Crystal; Symmetry; System; Functional; Remark; Electron affinity [eV]; experiment
monoclinic Sr2N2Cl; C2/c, monoclinic; (010) surface plane, 8.1 Å film; DFT-PBEsol; -; 1.6; -
rhombohedral CdHg3Se2Te2; R3m, rhombohedral; (11-20) surface plane, 4.5 Å film; DFT-r2SCAN; -; 3.8; -
orthorhombic Mo2S3Se; Pmc21, orthorhombic; two-dimensional crystal, 1 layer; DFT (LDA); doubtful; 4.3; -
CaPb2O2Cl2; -; Sn substitutional on Pb (Sn_Pb) in a sheet, 1 in 10; DFT (LDA); doubtful; 3.7; -
Li5CuO4; -; (100) surface slab, about 10 Å thick (on the ordered crystal's own axes), with Na for the outermost Li; HISS; -; 0.7; -
alpha-gadolinium(III) sulfide; -; (001) surface plane, 7.5 Å film; DFT-r2SCAN; -; 5.1; -
tetragonal Sr2OPo; P4/nmm, tetragonal; (001) surface plane, 9.5 Å film; DFT-HSE06; -; 1.9; -
monoclinic KNO2 (potassium nitrite); P21/c, monoclinic; (010) surface plane, 4.8 Å film; DFT-HSE06; -; 1.6; -
monoclinic RhGaSe3; P21/m, monoclinic; two-dimensional crystal, 3 layers; sX-LDA; -; 4.7; -
tetragonal Sn2HgS3; I4/mmm, tetragonal; (100) surface plane, 3.9 Å film; MVS; -; 3.7; -
orthorhombic Mg2Zn3SSe4; Imm2, orthorhombic; (010) surface plane, 8.1 Å film; HISS; -; 3.3; -
tetragonal La2Zr2O5Te2; I4/mmm, tetragonal; (101) surface plane, 12.2 Å film; DFT-r2SCAN; -; 1.9; -
Ga3PAs2; Cc; (010) surface, 5.9 Å film; DFT-PBEsol; -; 4.9; -
rhombohedral CdS (cadmium(II) sulfide); R3m, rhombohedral; (11-20) surface plane, 6.2 Å film; DFT-PBEsol; -; 4.1; CdS (P63mc): electron affinity 4.5 eV
monoclinic CsAsF4 (cesium tetrafluoroarsenite); C2, monoclinic; (100) surface plane, 19.0 Å film; BLYP; -; 1.9; -
rhombohedral Mg2Cd3S4Te; R3m, rhombohedral; (11-20) surface plane, 6.3 Å film; HISS; -; 3.4; -
monoclinic B3NPAs; Cm, monoclinic; (010) surface plane, 7.4 Å film; SG4; -; 4.3; -
orthorhombic CsCaBr3 (caesium calcium bromide); Cmcm, orthorhombic; (100) surface plane, 4.3 Å film; HSE12s; -; 2.4; -
rock-salt potassium bromide; Fm-3m, cubic; (001) surface plane, 19.7 Å film; WC; -; 1.6; KBr (Fm-3m): electron affinity 0.9 eV (published photoelectric threshold minus luminescence-excitation gap)
triclinic ScPS4 (scandium thiophosphate); P-1, triclinic; two-dimensional crystal, 2 layers; HISS; -; 4.1; -
Na2TlNbO4; I-42m; (100) surface, 14.7 Å film; DFT-r2SCAN; -; 3.3; -
tetragonal AlSb (aluminium antimonide); P42/mnm, tetragonal; (101) surface plane, 11.3 Å film; DFT-r2SCAN; -; 4.0; AlSb (cubic, F-43m): electron affinity 3.6 eV
Al2PAs; -; (110) surface slab, about 8 Å thick, with Sb for the outermost As; WC; -; 4.4; -
monoclinic Ba5SnS6; C2/m, monoclinic; (010) surface plane, 6.6 Å film; DFT-PBEsol; -; 2.1; -
BeZnTe2; P3m1; (11-20) surface, 8.2 Å film; DFT-HSE06; -; 3.0; -
tetragonal K2HgSnSe4; I-42m, tetragonal; (100) surface plane, 12.0 Å film; vdW-DF-cx; -; 4.0; -
monoclinic Sc2AlNbO7; Cm, monoclinic; (010) surface plane, 8.9 Å film; vdW-DF3-opt1; -; 2.8; -
rhombohedral AlB3As4; R3m, rhombohedral; (11-20) surface plane, 8.7 Å film; r²SCAN+SOC; -; 4.6; -
monoclinic CsAlTe2; C2/c, monoclinic; (100) surface plane, 11.1 Å film; sX-LDA; -; 2.9; -
monoclinic In2Ga3N3As2; Cm, monoclinic; (010) surface plane, 7.2 Å film; DFT-r2SCAN; -; 4.2; -
rhombohedral Al3B2As5; R3m, rhombohedral; (11-20) surface plane, 5.6 Å film; DFT-r2SCAN; -; 4.3; -
rhombohedral CaHfN2; R-3m, rhombohedral; (11-20) surface plane, 11.4 Å film; WC; -; 2.0; -